With SCAN, we obtain for SiBi4Te7 [P-3m1] (remark: doubtful: it includes the strain energy of another functional's geometry) an E<sub>f</sub> of -0.1 eV atom⁻¹.

With PET-OMat-S (machine-learned potential), we obtain for Cr<sub>2</sub>MoVN<sub>4</sub> [P3m1] (P3m1 order with 9% unlike pairs) a volume of 9 Å3/atom.

Calculations on TaMoSi [Pnma] with HLE17 yield a density of states within about 0.4 eV of the Fermi energy of 0.712 states/eV per atom.

Calculations on YAlPAs [Cm] with DFT-PBEsol yield an absorption edge at α = 10 μm⁻¹ of 1.320 eV, an optical reflectance for 589 nm light of 45.38 %, a refractive index at a wavelength of 589 nm of 4.545, an optical constant k at λ = 589 nm of 1.592, a refractive index at a wavelength of 193 nm of 1.366 and an optical constant k at λ = 193 nm of 2.401.

Calculations on Y<sub>2</sub>MoO<sub>6</sub> [Ccce] with DFT-PBEsol yield a ρ<sub>calc</sub> of 5.443 g cm⁻³, an average nearest-neighbor distance of 1.968 Å, an a-axis lattice constant of 5.415 Å, a lattice parameter b of 15.35 Å, a lattice constant c of 5.427 Å and a mean distance d<sub>avg</sub> of the 6 nearest atoms from the Y site of 2.325 Å.

With DFT-PBEsol, we obtain for MnCoPt<sub>2</sub>Ni<sub>2</sub> [P2] a mean distance d<sub>avg</sub> of the 12 nearest atoms from the Co site of 2.570 Å.

Measurements on CdTiO3 (Pna21) find a = 5.417, b = 5.348, c = 7.615 Å (diffraction, on the paper's own axes). Measurements on CdTiO3 (orthorhombic, Pnma) find a density of 6.5 g/cm³ (298 K). With DFT-PBEsol, we obtain for ferroelectric perovskite CdTiO<sub>3</sub> [Pna2<sub>1</sub>] an a-axis lattice constant of 5.418 Å, a lattice parameter b of 5.291 Å, a lattice constant c of 7.650 Å, a ρ<sub>calc</sub> of 6.309 g cm⁻³, an average nearest-neighbor distance of 1.969 Å and a shortest Ti–X distance (X in the first shell) of 1.889 Å.

Calculations on V5OsSi2 [P-4m2] with r²SCAN-L (remark: doubtful: it includes the strain energy of another functional's geometry) yield an E<sub>f</sub> of -0.5 eV atom⁻¹.

With Stillinger-Weber (force field), we obtain for Cd3Zn5S6Te2 [P3m1] a volume of 24 Å3/atom.

Calculations on NpCuSbO [P4/nmm] with DFT (r2SCAN) yield an E<sub>f</sub> of -1.6 eV atom⁻¹.

Calculations on BaHfSb2O8 [P-3m1] with DFT (r2SCAN) yield an absorption edge at α = 10 μm⁻¹ of 4.184 eV, an optical reflectance for 589 nm light of 9.457 %, a refractive index at a wavelength of 589 nm of 1.888, an optical constant k at λ = 589 nm of 0.000, a refractive index at a wavelength of 193 nm of 1.993 and an optical constant k at λ = 193 nm of 0.321.

Calculations on a sheet of SnMoS4 (+0.8% biaxial strain in its plane) with DFT (r2SCAN) (remark: doubtful: the gap is so narrow that the bands may be crossed or inverted) yield a calculated E<sub>g</sub>^dir of 0.308 eV.

Calculations on Ca<sub>6</sub>HfS<sub>8</sub> [Fm-3m] with DFT-PBEsol (remark: without LO-TO splitting) yield a highest-frequency Γ mode without LO–TO splitting of 304 1/cm.

Calculations on RbAgHgS<sub>2</sub> [I-4m2] with DFT-PBEsol (remark: doubtful: the gap is so narrow that the bands may be inverted) yield a hole effective mass m<sub>h</sub>* harmonically averaged over directions of 1.849 mₑ.

Calculations on V4Os3Co [P4/mmm] with SevenNet-0 (machine-learned potential) (remark: without LO-TO splitting) yield a highest-frequency Γ mode without LO–TO splitting of 267 1/cm.

Calculations on PbMn<sub>2</sub>F<sub>6</sub> [P-31m] with DFT-PBEsol yield a maximum local spin moment of 4.540 μB.

Calculations on NiRhF6 [P312] with DFT (r2SCAN) yield a maximum local spin moment of 1.795 μB.

Measurements on GeF4 (I-43m) find a volume of 16.50 Å³/atom (diffraction). Calculations on GeF<sub>4</sub> [C2/c] with r²SCAN+D3(BJ) (remark: doubtful) yield a volume of 14 Å3/atom.

With PET-OMat-S (machine-learned potential), we obtain for FeCoAl [P3m1] a lowest zone-centre optic mode frequency (negative when imaginary) of 196.7 1/cm.

With DD-RSH-CAM, we obtain for C<sub>6</sub>HF<sub>2</sub>N<sub>3</sub>O<sub>6</sub> [C2] (at 1.5 GPa) a calculated E<sub>g</sub>^dir of 6.362 eV.

Calculations on Ca<sub>2</sub>TaPt<sub>4</sub>Si<sub>3</sub> [P-4m2] with hybrid DFT (HSE06) yield an incompressibility of 147 GPa.

Calculations on CaMgO<sub>4</sub> [P-1] (P-1 order with 58% unlike pairs) with TM (remark: doubtful: it includes the strain energy of another functional's geometry) yield an energy per atom referenced to the P21/c atomic arrangement of 16.25 meV/atom.

With DFT-PBEsol, we obtain for SiGe3 [P3m1] a volume of 22 Å3/atom.

With PET-OMat-S (machine-learned potential), we obtain for TiNi3Si2 [C2/m] a lowest zone-centre optic mode frequency (negative when imaginary) of 58.83 1/cm.